At the HSE06+D3(BJ) level, HfSn4S8Se2 [C2/m, no. 12] ((001) biaxial strain, ε = +3%) shows a calculated smallest direct gap of 1.832 eV.
According to rSCAN, SnSe [Pm-3m] (on the lattice of PbSe) has a density of states within about 0.2 eV of the Fermi level of 0.451 states/eV per atom and a mean Fermi velocity of 5.799 10⁵ m/s.
According to DFT-PBEsol, MgZn5S6 [C222, no. 21] has an energy of formation of -0.91 eV/atom.
At the DFT (LDA) level, Fe3Al2Ga [P-3m1] shows an energy of formation of -0.36 eV/atom.
At the HSE06+D3 level, Xe [Im-3m, no. 229] (+1.2% shear deformation between [001] and [110]) (remark: doubtful: two programs disagree under rVV10) shows a shortest distance from Xe to its first shell of neighbours of 4.534 Å and a longest distance from Xe to its first shell of neighbours of 4.586 Å.
According to vdW-DF3-opt2, gamma′-Pt3Al has a density of states within about 0.2 eV of the Fermi level of 0.689 states/eV per atom and a mean Fermi velocity of 3.877 10⁵ m/s.
At the r²SCAN+rVV10 level, PdPtCu2O4 [P2/m, no. 10] (uniaxial [001] strain of -2%) shows a density of states within about 0.2 eV of the Fermi level of 0.696 states/eV per atom.
According to LDA+SOC, La3Al4Ge2 [C2/m, no. 12] has a density of states within about 0.2 eV of the Fermi level of 0.394 states/eV per atom.
According to DFT-PBEsol, RbTaP2O8 [C2/m, no. 12] (+1.5% [001] uniaxial strain, lateral dimensions fixed) (remark: doubtful) has a hole mass (harmonic mean over directions) of 3.355 m_e.
According to DFT-PBEsol, CsNbCl6 [F-43m, no. 216] has a volume of 33.6 Å³/atom.
Experiment gives N2 (Pa-3) an optical gap of 8.5 eV (film, 6 K, VUV absorption). At the r²SCANh level, N [P-1, no. 2] (uniaxial [010] strain of +1.5%) shows a calculated smallest direct gap of 8.696 eV.
At the DFT-r2SCAN level, InAl5As4P2 [P3m1, no. 156] (at 4 GPa) shows a calculated band gap of 1.83 eV.
According to DFT-PBEsol, Hf2NbGe2 [P4/mbm, no. 127] has a density of states within about 0.2 eV of the Fermi level of 0.457 states/eV per atom.
According to DFT-PBEsol, Ge2BiSbTe6 [Cm] has a volume of 29.3 Å³/atom.
At the DFT-HSE06 level, ordered AlP0.2As0.6Sb0.2 [C222, no. 21] (C2-ordered, unlike-pair fraction 40%) shows a density of 3.607 g/cm³, a mean distance to the nearest neighbour of 2.464 Å, a lattice constant a of 5.738 Å, a lattice constant b of 28.67 Å and a lattice constant c of 5.737 Å.
At the PET-MAD-S 1.6 (machine-learned potential) level, MgSn3PbSe5 [Cm] (-0.5% uniaxial strain along [001]) shows a volume of 26.7 Å³/atom.
At the evGW0@r²SCAN level, Sc2In2P3F3 [C2, no. 5] (uniaxial [010] strain of -3%) shows a calculated band gap of 1.40 eV.
According to DFT-r2SCAN, Zr3Co2Ga3 [P-62m, no. 189] has a volume of 16.6 Å³/atom.
According to DD-RSH-CAM, CsScS2 [P63/mmc, no. 194] has a calculated smallest direct gap of 4.174 eV.
According to DFT-r2SCAN, FeCo3B4 [Pmm2] (remark: doubtful: it includes the strain energy of another functional's geometry) has an energy of formation of -0.25 eV/atom.
At the PBEsol+DMFT level, LaNiO3 [R-3c] (+1.5% biaxial strain in the (0001) plane) shows a largest lasting moment of a d shell in the paramagnet of 0.578 μB, a largest instantaneous moment of a d shell of 1.357 μB and a mass enhancement of the quasiparticles of 2.766.
At the DFT-PBEsol level, AuAgCo6In4 [P3m1, no. 156] shows an energy of formation of 0.23 eV/atom.
According to HSEsol, Ni3Li [Pmm2, no. 25] has a density of states within about 0.2 eV of the Fermi level of 0.274 states/eV per atom, a spin polarisation near the Fermi level of -25.54 % and a largest spin moment on one atom of 0.800 μB.
According to DFT (LDA), BeMnS2 [I-42d, no. 122] (remark: doubtful) has a mean electron mass of 2.86 m_e.
In the lab, unstrained YCo3 (R-3m) shows a saturation moment per atom of 0.3125 μB (polycrystal, 4.2 K, magnetisation isotherms to 10 T). According to vdW-DF-cx, YCo3 [R-3m, no. 166] (uniaxial [0001] strain of +0.8%) has a net moment of 0.81 μB/atom.
At the TM level, RhNiCu3Al5 [P4mm, no. 99] ((100) biaxial strain, ε = +2%) shows a density of states within about 0.2 eV of the Fermi level of 0.308 states/eV per atom.
At the WC level, FeCoF6 [R-3, no. 148] shows a density of states within about 0.2 eV of the Fermi level of 0.961 states/eV per atom, a spin polarisation near the Fermi level of 100 % and a largest spin moment on one atom of 3.965 μB.
At the r²SCAN+D3(BJ) level, UNI [P4/nmm, no. 129] (remark: doubtful) shows a density of states within about 0.2 eV of the Fermi level of 0.559 states/eV per atom and a spin polarisation near the Fermi level of 100 %.
According to MACE-MPA-0 (machine-learned potential), Ge7Si6C [R3m] (remark: without LO-TO splitting) has a top optical phonon of 612 cm-1.
At the PET-OMat-S (machine-learned potential) level, InAsS4 [I-4, no. 82] (remark: without LO-TO splitting) shows a top optical phonon of 391 cm-1.
According to r²SCAN+rVV10, TaW3Se8 [Imm2, no. 44] has a density of states within about 0.4 eV of the Fermi level of 0.255 states/eV per atom.
At the TM level, CaAuCdGe2 [I-4m2, no. 119] shows a density of states within about 0.2 eV of the Fermi level of 0.208 states/eV per atom.